Simulation summary

Q: What does RS-DDH give for bismuth incorporated on the sulfur sublattice (Bi_S) (site 2 of 3) in ScNaP₂S₆ (Fdd2, no. 43) (1 in 24)?
A: The calculated width of the largest electronic gap close to EF is 1.944 eV, the calculated energy separation between the highest filled and lowest empty states is 1.944 eV, the net μ_spin per cell is 1 μB and the largest atomic spin magnetic moment is 0.393 μB.

Q: What does DD-r²SCANH give for PtSn₃S₄Se₄ (Pm, no. 6)?
A: The calculated width of the largest electronic gap close to EF is 1.437 eV and the calculated energy separation between the highest filled and lowest empty states is 1.437 eV.

In the lab, undoped LuPO4 (I41/amd) shows an optical gap of 8.6 eV (host exciton creation energy).
Q: What does HSE06 give for indium incorporated on the lutetium sublattice (In_Lu) in LuPO₄ (I4₁/a, no. 88) (1 in 4)?
A: The calculated width of the largest electronic gap close to EF is 5.189 eV and the calculated energy separation between the highest filled and lowest empty states is 5.189 eV.

Q: What does HSE06 give for CuSr₂Si₂O₇ (P4̄2₁m, no. 113)?
A: The calculated width of the largest electronic gap close to EF is 3.704 eV, the calculated energy separation between the highest filled and lowest empty states is 3.704 eV and the largest atomic spin magnetic moment is 0.789 μB.

Task: estimate the AM05 result for AuGaS2 (R-3m).
Answer: calculated width of the largest electronic gap close to EF 0.649 eV and calculated energy separation between the highest filled and lowest empty states 0.649 eV

Task: estimate the HSE06 result for Ba3MoO6 (C2/m).
Answer: calculated width of the largest electronic gap close to EF 3.325 eV and calculated energy separation between the highest filled and lowest empty states 3.325 eV

Experiment gives undoped SiSe2 (phase not stated) a band gap of 2.4 eV.
Q: What does HISS+SOC give for Sn substituting for Si in SiSe2 (Ibam) (25% Sn)?
A: The calculated width of the largest electronic gap close to EF is 2.972 eV and the calculated energy separation between the highest filled and lowest empty states is 2.972 eV.

Task: estimate the DD-r²SCANH result for cadmium incorporated on the sodium sublattice (Cd_Na) in SrNaBO₃ (P2₁/c, no. 14) (1 in 8).
Answer: calculated width of the largest electronic gap close to EF 3.395 eV, calculated energy separation between the highest filled and lowest empty states 2.960 eV, net μ_spin per cell 1 μB and largest atomic spin magnetic moment 0.205 μB

Q: What does HSE06 give for ordered In₀.₆₂₅Al₀.₃₇₅Sb (Pm, no. 6)?
A: The calculated width of the largest electronic gap close to EF is 0.884 eV and the calculated energy separation between the highest filled and lowest empty states is 0.884 eV.

As measured, undoped In2Zn2S5 (IIIa, R3m) has a band gap of 2.7 eV (300 K, direct, E perpendicular to c, absorption).
Task: estimate the r²SCAN+D4 result for bromine incorporated on the sulfur sublattice (Br_S) (next to 1 Zn) in In₂Zn₂S₅ (R3m, no. 160) (1 in 20).
Answer: calculated width of the largest electronic gap close to EF 0.427 eV and calculated energy separation between the highest filled and lowest empty states 0.000 eV

Q: What does HSE06+D3(BJ) give for the neutral copper interstitial (Cuᵢ) in AgSe₂O₅ (P1̄, no. 2) (32-atom cell) (remark: doubtful: a label or description may not fit the structure that was computed)?
A: The calculated width of the largest electronic gap close to EF is 1.277 eV, the calculated energy separation between the highest filled and lowest empty states is 1.277 eV, the net μ_spin per cell is 1 μB and the largest atomic spin magnetic moment is 0.731 μB.

Experiment gives undoped GaInO3 (β-Ga2O3 type, C2/m) a band gap of 3.3 eV (approximate).
Task: estimate the r2SCAN result for phosphorus incorporated on the gallium sublattice (P_Ga) in hexagonal GaInO₃ (P6₃/mmc, no. 194) (16.7% P).
Answer: calculated width of the largest electronic gap close to EF 1.712 eV and calculated energy separation between the highest filled and lowest empty states 0.000 eV

In experiments on LuLaO3 (Pnma), the optical gap is 5.6 eV (at an unstated temperature, on a single crystal).
Q: What does DSH give for a neutral missing oxygen atom (v_O) (4-fold site) in LuLaO₃ (P6₃/mmc, no. 194) (30-atom cell)?
A: The calculated width of the largest electronic gap close to EF is 4.103 eV and the calculated energy separation between the highest filled and lowest empty states is 1.563 eV.

Q: What does HSE06 give for tantalum incorporated on the molybdenum sublattice (Ta_Mo) in Mo₂ScCsO₈ (P3̄m1, no. 164) (1 in 6) (remark: doubtful: the cell's symmetry or starting geometry may have kept it from a lower structure)?
A: The calculated width of the largest electronic gap close to EF is 4.036 eV and the calculated energy separation between the highest filled and lowest empty states is 1.222 eV.

Task: estimate the HSE06 result for silicon incorporated on the phosphorus sublattice (Si_P) (site 3 of 4) in Al₃Ga₄P₇ (I4̄m2, no. 119) (7.14% Si).
Answer: calculated width of the largest electronic gap close to EF 1.704 eV and calculated energy separation between the highest filled and lowest empty states 0.000 eV

Q: What does vdW-DF2 give for bismuth incorporated on the germanium sublattice (Bi_Ge) in ZrGeSiN₄ (I2₁2₁2₁, no. 24) (1 in 4) (remark: doubtful)?
A: The calculated width of the largest electronic gap close to EF is 1.192 eV.